DFT results

ordered SrMg0.5Zn0.5 (space group No. 123), +3.38% [100]/[001] shear strain; PBEsol; lowest q = 0 optical phonon frequency ν_opt (minus sign if imaginary) 79.08 1/cm
HfSe2SnTe2 (space group No. 164); HSE06+D3(BJ); E_form -0.71 eV/atom
In2Te5 (space group I4/m); PET-OMAD-S+D3(BJ) (machine-learned potential); volume per atom 30.7 Å³ per atom; vs measured: In2Te5 (C2/c): volume 35.19 Å³/atom (diffraction)
3C-CSi, +0.75% [110]/[001] shear strain; AK13; orientationally averaged electronic relative permittivity ε_r,∞ 6.387; long-wavelength refractive index n_∞ averaged over polarisation directions 2.527; vs measured: unstrained CSi (3C, F-43m): electronic permittivity 6.52; unstrained CSi (zincblende, F-43m): refractive index 2.6
ordered Al0.5In0.5Te (space group No. 8); optB86b-vdW; N(E) within ~0.4 eV of E_F 0.242 states/eV per atom
ordered Ba0.5Ca0.5Ag2S2 (space group No. 12); SCAN (remark: doubtful: it includes the strain energy of another functional's geometry); E_form -1.01 eV/atom
Ba2MnZn2Sb2O2 (space group I4/mmm); r²SCAN; magnetic moment 0.55 Bohr magnetons per atom
Au9Ni2Pt (space group No. 12); r²SCAN (remark: doubtful); E_form 0.07 eV/atom
Ga5Si (space group No. 189); PET-MAD-S 1.6 (machine-learned potential) (remark: without LO-TO splitting); highest optical phonon frequency at Γ 151 1/cm
CuHfNiRh (space group No. 47), biaxial ε_∥ = +1.6%, (001) plane; LDA (remark: doubtful); strain energy 6.490 meV per atom
orthorhombic Cu2GeSe3; r²SCAN; lattice constant a 3.987 Å; lattice constant b 11.72 Å; lattice constant c 5.538 Å; density 5.602 g cm⁻³; mean nearest-neighbour (NN) spacing 2.386 Å; minimum first-shell distance around Se 2.376 Å; vs measured: a = 5.589, c = 5.485 Å (298 K, on the paper's own axes), density 5.57 g/cm³
Br2I4K2NaRh (space group No. 12); r²SCAN; volume per atom 37.8 Å³ per atom